α-Si3N4 [P31c], -2.4% uniaxial strain along [0001] by GFN1-xTB (tight binding) -> theoretical band gap 4.55 eV; vs observed: unstrained Si3N4 (P31c): optical gap = 5.6 eV (powder, diffuse reflectance edge)
Ba3Zr2TiO9 [#123], under uniaxial strain of +0.5% in the [110] direction by DFT-LDA -> theoretical band gap 1.79 eV
NiB [#63] by PET-MAD-S 1.6 (machine-learned potential) -> lowest ω_opt(Γ) (< 0 if imaginary) 187.9 cm^-1
ZrNbN2 [#51] by r2SCAN meta-GGA -> lattice parameter a 5.530 angstrom, b 3.076 angstrom, unit cell dimension c 5.331 angstrom, D_calc 7.768 g/cc, average nearest-neighbor distance 2.249 angstrom
WMoS2Se2 [#156], pressure: 0.5 GPa by PET-MAD-S 1.6+D3(BJ) (machine-learned potential) -> atomic volume 19.0 Å^3/atom
Hf6AlBSb [#174] by DFT (PBEsol) -> atomic volume 18.9 Å^3/atom
α-AlF3 [#167] by DFT (PBEsol) -> lowest ω_opt(Γ) (< 0 if imaginary) 86.66 cm^-1, average ε∞ 1.974, long-wavelength index of refraction (isotropic average) 1.405, ne − no 0.004; vs observed: refractive index = 1.38 (average index)
LiSbS2 [#123] by MACE-MPA-0 (machine-learned potential) -> heat of formation -0.63 eV/atom